| Formula | Space group | System | Functional | Remark | Result | experiment |
|---|---|---|---|---|---|---|
| orthorhombic In3Ag12Au | Pmmm | +1.6% uniaxial strain along [010] | LAK | - | density of states within about 0.4 eV of the Fermi level 0.273 states/eV per atom | - |
| RhPtCu2 | P4/mmm | on the lattice of RhPtAl2 | DFT (PBEsol) | - | mean distance to the nearest neighbour 2.609 Å; mean distance from the Cu site to its 14 nearest neighbours 2.789 Å | - |
| tetragonal RuCoSi2 | P4/mmm | - | PET-OMat-S (machine-learned potential) | - | formation energy -0.50 eV/atom | - |
| monoclinic NbTaLi2O6 | C2 | - | DFT (PBE) | - | volume 12.5 Å³/atom | - |
| monoclinic MoTi2Hf3N6 | Pm | -0.8% biaxial strain in the (010) plane | r2SCAN meta-GGA | - | longest distance from N to its first shell of neighbours 2.300 Å; strain normal to the (010) plane 0.548 % | - |
| orthorhombic ordered TiSi0.5Ge1.5 | C222 | +2% biaxial strain in the (001) plane, other dimensions held | DFT (PBEsol) | - | mean distance to the nearest neighbour 2.590 Å; shortest distance from Ge to its first shell of neighbours 2.580 Å; longest distance from Ge to its first shell of neighbours 3.336 Å | - |
| Ruddlesden–Popper Ti2Sr3O7 | - | - | rigid-ion Morse (force field) | - | volume 13.1 Å³/atom | volume 12.92 Å³/atom (diffraction) |
| cubic CdLi3 | Fm-3m | - | revPBE+D3(BJ) | - | volume 15.9 Å³/atom | - |
| orthorhombic NbMnO4 | Cmmm | - | DFT (PBEsol) | not the ground state; without LO-TO splitting | highest zone-center phonon 739 cm-1 | - |
| ZnSe | - | +3% biaxial strain in the (001) plane, other dimensions held | DFT (PBEsol) | - | calculated band gap 0.94 eV | unstrained ZnSe (F-43m): band gap 2.7 eV (bulk) |
| rhombohedral GaCuS2 | R-3m | -3% biaxial strain in the (0001) plane | DFT (PBEsol) | - | density of states within about 0.2 eV of the Fermi level 0.376 states/eV per atom; mean Fermi velocity 4.357 10⁵ m/s; energy relative to the unstrained cell 17.28 meV/atom; mean in-plane stress, positive in tension -6.128 GPa | - |
| orthorhombic Co5Ir3 | Fmm2 | -2.4% biaxial strain in the (100) plane | DFT (PBEsol) | - | longest distance from Ir to its first shell of neighbours 2.649 Å; strain normal to the (100) plane 1.907 % | - |
| ZnO | - | at 8 GPa | DFT (PBEsol) | - | lowest optical phonon at the zone centre (negative if imaginary) 80.76 cm⁻¹ | - |
| RbZnScN2 | P-4m2 | - | B3LYP | - | calculated smallest direct gap 3.254 eV | - |
| monoclinic Al3Ga3In2N8 | Pm | -0.5% biaxial strain in the (001) plane | DFT (PBEsol) | - | volume 11.9 Å³/atom | - |
| orthorhombic ordered Si3.5Ge0.5C3 | Imm2 | -0.8% uniaxial strain along [001] | PET-OMat-S (machine-learned potential) | - | energy relative to the unstrained cell 0.652 meV/atom; uniaxial stress, positive in tension -2.144 GPa | - |
| monoclinic PtFe5Mn2B4 | Pm | - | DFT-LDA | - | formation energy -0.35 eV/atom | - |
| SnSi4C5 | R3m | +4.5% biaxial strain in the (0001) plane, other dimensions held | GFN1-xTB (tight binding) | - | calculated smallest direct gap 2.875 eV | - |
| orthorhombic LiSi2N3 | Cmc2_1 | +3.38% shear strain between [100] and [001] | PBE+D3(BJ) | - | energy relative to the unstrained cell 3.621 meV/atom; shear stress 3.558 GPa | - |
| 6H-SiC | - | started as P63mc (form 2) | HSE06@PBE | - | calculated band gap 2.93 eV | band gap 3.03 eV (6H) |
| orthorhombic SnRb2Br3I3 | Fmm2 | - | DFT (PBE) | - | electron effective mass 0.30 m_e | - |
| hexagonal Be3BaO4 | P-62c | - | HSE06 hybrid DFT | - | calculated band gap 5.80 eV | - |
| orthorhombic RbK3SeTe4 | Imm2 | - | PBE0 | doubtful: it includes the strain energy of another functional's geometry | energy relative to the R3m order -0.302 meV/atom | - |
| VHfSe4 | - | two-dimensional crystal | DFT (PBE) | - | calculated band gap 0.00 eV | - |